{"compound": "cadmium fluoride (CdF₂)", "system": "isolated sheet", "method": "DFT (PBEsol)", "E_form [eV per atom]": -2.06}
{"compound": "Bi2SbS3", "space_group": "P3m1", "method": "PBE+D3(BJ)", "E_form [eV per atom]": -0.33}
{"compound": "ruthenium nickel germanide (RuNiGe₄)", "space_group": "R3̄m", "method": "DFT (PBE)", "E_form [eV per atom]": -0.12}
{"compound": "tantalum vanadium sulfide (TaVS₅)", "space_group": "Pm", "method": "PW91", "remark": "doubtful: it includes the strain energy of another functional's geometry", "E_form [eV per atom]": -0.67}
{"compound": "indium gallium sulfide (InGa₃S₄)", "space_group": "P3m1", "method": "DFT-LDA", "remark": "doubtful: it includes the strain energy of another functional's geometry", "E_form [eV per atom]": -0.71}
{"compound": "zirconium vanadium nitride (ZrVN₂)", "space_group": "P4/mmm", "method": "r2SCAN meta-GGA", "remark": "doubtful", "E_form [eV per atom]": -1.53}
{"compound": "cubic potassium tantalate", "method": "DFT (PBEsol)", "E_form [eV per atom]": -2.74, "measured": "formation enthalpy -1408 kJ/mol (perovskite, powder, calorimetry)"}
{"compound": "cadmium manganese oxide (Cd₂Mn₂O₇)", "space_group": "Fd3̄m", "method": "DFT (PBEsol)", "remark": "doubtful", "E_form [eV per atom]": -1.36}
{"compound": "LiNbOH3", "space_group": "P-1", "method": "DFT (PBE)", "E_form [eV per atom]": -0.62}
{"compound": "Pb3ZrTi2O9", "space_group": "P4mm", "method": "r2SCAN meta-GGA", "remark": "doubtful: it includes the strain energy of another functional's geometry", "E_form [eV per atom]": -2.58}
{"compound": "iron nickel boride (FeNiB₈)", "space_group": "C2/m", "method": "DFT (PBEsol)", "E_form [eV per atom]": 0.05}
{"compound": "GeZrO4", "space_group": "P-4m2", "method": "BLYP", "E_form [eV per atom]": -2.34}
{"compound": "InBN₂", "space_group": "Cm", "method": "DFT (PBEsol)", "E_form [eV per atom]": -0.03}
{"compound": "beta-silver telluride", "method": "DFT-LDA", "remark": "doubtful: it includes the strain energy of another functional's geometry", "E_form [eV per atom]": 0.01, "measured": "formation enthalpy -37.2 kJ/mol (298 K)"}
{"compound": "PbSiCSn", "space_group": "Pmm2", "method": "DFT (PBE)", "remark": "doubtful: it includes the strain energy of another functional's geometry", "E_form [eV per atom]": 0.40}
{"compound": "intermetallic CaCd₂", "space_group": "P6/mmm", "method": "SevenNet-l3i5 (machine-learned potential)", "E_form [eV per atom]": -0.33}
{"compound": "PbBr2", "system": "sheet", "method": "PET-OMat-S (machine-learned potential)", "E_form [eV per atom]": -1.08}
{"compound": "Sn₄S₅Se₃", "space_group": "Cm", "system": "Cm order with 33% unlike pairs", "method": "PET-OMAD-S (machine-learned potential)", "remark": "doubtful: it includes the strain energy of another functional's geometry", "E_form [eV per atom]": -0.39}
{"compound": "BaCu₂PCl", "space_group": "I4mm", "method": "PET-OMat-S+D3(BJ) (machine-learned potential)", "E_form [eV per atom]": -0.84}
{"compound": "TaIrCo2", "space_group": "P4/mmm", "method": "DFT (PBEsol)", "E_form [eV per atom]": -0.42}
{"compound": "cubic perovskite strontium hafnate", "method": "DFT (PBEsol)", "E_form [eV per atom]": -3.47, "measured": "SrHfO3 (Pnma): formation enthalpy -1784 kJ/mol (298 K, Kubaschewski's thermochemical tables)"}
{"compound": "strontium copper antimonide (SrCuSb)", "space_group": "F4̄3m", "method": "DFT (PBE)", "E_form [eV per atom]": -0.55}
{"compound": "Nb₂SSe₂Te", "space_group": "P3m1", "method": "PBE+D3(BJ)", "E_form [eV per atom]": -0.82}
{"compound": "iron cobalt nickel boride (Fe₂CoNiB₄)", "space_group": "Pm", "method": "DFT (PBEsol)", "E_form [eV per atom]": -0.43}